Computed values

| Formula | Symmetry | System | observed | Theory | Remark | Result |
|---|---|---|---|---|---|---|
| zinc-blende CdSe | F-43m | -1.5% biaxial strain in the (111) plane | unstrained CdSe (zincblende, F-43m): band gap 1.67 eV | PBEsol0 | - | calculated E$_{g}$ (direct) 1.778 eV |
| WMoS4 | R3m | +1% biaxial strain in the (0001) plane | unstrained WMoS4 (alloy, P63/mmc): smallest direct gap 1.92 eV (80 K, reflectance) | GFN1-xTB (tight binding) | doubtful: it relaxed to a cell whose proportions differ from the given one's by over 8% | calculated E$_{g}$ (direct) 1.080 eV |
| NaFeP$_{2}$S$_{7}$ | No. 5 | - | - | DFT-PBE | - | total magnetic moment per atom 0.1 μB/atom |
| Pt$_{2}$SiGe | No. 26 | uniaxially strained by -0.75% along [100] | - | DFT-PBEsol | - | calculated bandgap energy 0.0 eV |
| TiWO$_{5}$ | No. 31 | - | - | HSEsol | - | calculated E$_{g}$ (direct) 3.142 eV |
| BaFCl | No. 129 | - | density 4.51 g/cm³ (tetragonal, 291 K), a = 4.416, c = 7.248 Å (diffraction) | DFT (LDA) | - | crystallographic density D$_{x}$ 4.842 g/cm³; average distance from each atom to its closest neighbor 2.781 Å; unit-cell edge length a 4.310 Å; unit cell dimension c 7.081 Å; ⟨d⟩ from the Ba site to its 4 NNs 2.605 Å |
| GeBiSb$_{3}$Te$_{7}$ | No. 156 | -3.6% (0001) biaxial strain | - | rev-vdW-DF2 | - | unit-cell edge length a 4.170 Å; unit cell dimension c 24.69 Å; crystallographic density D$_{x}$ 6.879 g/cm³; average distance from each atom to its closest neighbor 3.006 Å; minimum first-shell coordination distance d$_{min}$ of Ge 2.961 Å; distance from Ge to its farthest first-shell neighbor 2.964 Å |
| BeGeCTe | I212121 | - | - | PET-MAD-S 1.6 (machine-learned potential) | - | enthalpy of formation 0.4 eV per atom |
| SnMoS$_{4}$ | No. 187 | +4.5% strain along [0001], no Poisson relaxation | - | HSE06@PBE | - | calculated E$_{g}$ (direct) 1.530 eV |
| WMo | Cmmm | +1.5% uniaxial strain along [001], other dimensions held | - | EAM (force field) | - | total energy per atom referenced to zero strain 5.296 meV/atom; σ (uniaxial, tension positive) 7.035 GPa |
| HfZr$_{2}$GeO$_{8}$ | No. 38 | - | - | LAK | doubtful | orientationally averaged effective hole mass (harmonic average) 1.759 m_e |
| Sn$_{2}$GeSiO$_{8}$ | No. 82 | - | - | MACE-MPA-0 (machine-learned potential) | - | elastic tensor component C$_{44}$ 27.35 GPa; ν$_{H}$ 0.382; speed of sound (longitudinal, polycrystalline) 6.431 km s⁻¹; speed of sound (shear waves, polycrystal) 2.807 km s⁻¹; elastic-constant Debye temperature T$_{D}$ 432.2 K |
| HfZr$_{3}$O$_{8}$ | No. 111 | - | - | DFT-PBEsol | - | G$_{Hill}$ 74.87 GPa; aggregate Young's modulus Y (VRH) 199.1 GPa; elastic tensor component C$_{11}$ 476.7 GPa; elastic tensor component C$_{12}$ 130.6 GPa; elastic tensor component C$_{13}$ 68.30 GPa |
| PbVN$_{2}$F$_{2}$ | No. 6 | - | - | PET-OMat-S (machine-learned potential) | without LO-TO splitting | highest phonon wavenumber at q = 0 (without LO–TO splitting) 822 cm-1 |
| Ta$_{2}$Si$_{3}$C$_{5}$ | No. 160 | - | - | DFT-r2SCAN | - | volume per atom 12 Å^3/atom |
| SrCuSb | No. 194 | - | - | PET-MAD-S 1.6 (machine-learned potential) | - | volume per atom 26 Å^3/atom |